hexagonal CdS (P6_3mc, #186), in the CdSe lattice by MACE-MPA-0 (machine-learned potential) (remark: without LO-TO splitting) => highest-frequency Γ mode without LO–TO splitting 227 cm-1 [experimental value: CdS (F-43m): highest zone-centre phonon = 246 cm⁻¹ (film, 4.1 nm, 100 K, in situ resonant Raman)]
phenacite-type Ge3N4 by PBE => conduction-band effective mass 0.26 mₑ
orthorhombic TaTi3Si2Ge2 (Pmmm, #47), (100)-plane biaxial strain: -4.5% by PBE (remark: doubtful: the average over energy may be far from the value at the Fermi level itself, and can even change the other way) => N(E) within ~0.2 eV of EF 0.606 states/eV per atom
TaSbBr (R3m), at 1 GPa by rev-vdW-DF2 => lattice parameter along the a axis 3.251 angstrom, unit-cell parameter c 45.39 angstrom, ρ 9.172 g/cm³, average nearest-neighbour interatomic distance 2.796 angstrom, mean distance d_avg of the 3 nearest atoms from the Sb site 2.917 angstrom
orthorhombic Ta2O5 (Pmmn, #59), (100)-plane biaxial strain: +1% by PBEsol => lattice parameter along the a axis 3.817 angstrom, length of lattice vector b 13.14 angstrom, unit-cell parameter c 3.905 angstrom, ρ 7.489 g/cm³, average nearest-neighbour interatomic distance 1.912 angstrom, shortest O–neighbor distance in the first coordination shell 1.875 angstrom [experimental value: unstrained Ta2O5 (rhombic): density = 8.2 g/cm³]
SnBiSbTe4, atomically thin sheet, isotropic in-plane strain of -1.5% by PBE0@PBE => calculated band gap 1.4 eV
tetragonal Ba2BiNbO6 (P4/mmm, #123) by SevenNet-l3i5 (machine-learned potential) => G_VRH 55.78 GPa, VRH Young's modulus 142.3 GPa, single-crystal elastic constant C11 229.0 GPa, single-crystal elastic constant C12 51.22 GPa, single-crystal elastic constant C13 49.08 GPa, single-crystal elastic constant C33 197.0 GPa
rhombohedral Cr2Se3 (R-3, #148) by WC => calculated band gap 0.0 eV